DFT results

crystal & space group & system & method & computed band gap [eV] & experimental value \\
\hline
ordered In$_{0.75}$Al$_{0.25}$P$_{0.25}$As$_{0.75}$ & Pmm2 & - & r2SCAN meta-GGA & 0.75 & - \\
TaRe$_{2}$MoP$_{4}$ & P3m1 & - & DFT (PBEsol) & 0.00 & - \\
Cs2Ag2SeTe & P-6m2 & - & DFT (PBEsol) & 0.00 & - \\
ordered ZnSn$_{0.75}$Ge$_{0.25}$N$_{2}$ & P1 & external pressure of 15 GPa & HSE06 hybrid DFT & 2.08 & - \\
ScCu$_{2}$Zn & Fm$\bar{3}$m & in the ScAu$_{2}$Zn lattice & HISS & 0.00 & - \\
ScGaZnO$_{4}$ & R3m & (0001) in-plane biaxial strain of -0.75% & HISS & 5.14 & - \\
Hf$_{2}$TiTe$_{6}$ & P$\bar{3}$m1 & - & HSE06+D3(BJ) & 0.00 & - \\
ZnHg3Te4 & P-43m & - & HSE06 hybrid DFT & 0.43 & - \\
anti-CdI2-type dititanium oxide & P$\bar{3}$m1 & uniaxial [1$\bar{1}$00] strain of -1% & OFR2 & 0.00 & - \\
SrCa$_{2}$SSe$_{2}$ & Immm & - & HSE06 hybrid DFT & 3.04 & - \\
ordered AgIn$_{0.5}$Ga$_{0.5}$Se$_{2}$ & I$\bar{4}$ & - & HSE06 hybrid DFT & 1.20 & AgIn0.5Ga0.5Se2 (alloy, I-42d): band gap = 1.4 eV (optical transmission edge) \\
W$_{3}$TaRh$_{2}$ & Fmm2 & - & PBEsol+DMFT & 0.00 & - \\
BaCa$_{2}$Br$_{6}$ & P$\bar{3}$1m & uniaxial [0001] strain of -1.2% & DD-RSH-CAM & 7.58 & - \\
TaNbBi2 & Pmm2 & -2% biaxial strain in the (010) plane & DFT-LDA & 0.00 & - \\
In4As2NP & Cm & - & N12 & 0.00 & - \\
CsSn$_{2}$F$_{5}$ & I4/mmm & in the CsPb$_{2}$F$_{5}$ lattice & WC & 2.90 & - \\
rhombohedral germanium telluride & - & uniaxial [11$\bar{2}$0] strain of +3% & r2SCAN meta-GGA & 0.41 & unstrained GeTe (R3m): optical gap = 0.8 eV (crystalline, approximate absorption edge, probably Burstein-shifted above the true gap) \\
ordered Mg$_{0.75}$Zn$_{0.25}$S$_{0.75}$Te$_{0.25}$ & R3m & - & DFT (PBEsol) & 1.71 & - \\
rhombohedral potassium niobate & - & - & HSE12s & 3.85 & - \\
2H-WTe2 & P63/mmc & - & HSE06 hybrid DFT & 1.23 & WTe2 (Pmn21): band gap = 0.07 eV (nanostructure, 1 layer, micro-focus laser ARPES at 30-40 K) \\
Y$_{2}$AgAuS$_{4}$ & Pm & - & HISS & 2.76 & - \\
Sc$_{2}$AlF$_{9}$ & P$\bar{3}$m1 & (0001) in-plane biaxial strain of -2.4% & DD-r²SCANH & 13.36 & - \\
Y$_{5}$LaN$_{6}$ & C2/m & - & HISS & 1.59 & - \\
AlHI & Immm & on the lattice of InHI & evGW0@PBEsol & 2.31 & - \\
Ta$_{3}$Mo$_{2}$Rh & P4/mmm & - & DFT-LDA & 0.00 & - \\
Y$_{3}$GaC & Pm$\bar{3}$m & - & HSE06 hybrid DFT & 0.00 & - \\
YMgLaAg & F$\bar{4}$3m & - & N12-SX & 0.00 & - \\
Al2PSb & Pmc21 & - & SCAN & 1.16 & - \\
InSCl & R3m & - & HSE06+D3(BJ) & 3.16 & - \\
Pb$_{5}$HgSe$_{6}$ & C2/m & - & HSE06 hybrid DFT & 0.64 & - \\
BaHN & I4mm & - & r2SCAN meta-GGA & 1.98 & - \\
Ba3TaN3 & Cmcm & - & DFT-LDA & 0.38 & - \\